Computed values

| crystal | symmetry | system | method | thermodynamic driving force for aqueous decomposition at pH 7 and a potential of 1.23 V [eV per atom] | mole fraction of constituent elements other than O and H leached or evolved as gas at 1.23 V, pH 7 [%] | volume of oxygen-bearing solid decomposition products relative to the original volume at 1.23 V and pH 7 |
|---|---|---|---|---|---|---|
| Sc4ZnS2 | Cmcm, no. 63 | pH: 7 | a Pourbaix diagram (r2SCAN, with tabulated energies of ions and oxides) | 6.39 | 43 | 0.9 |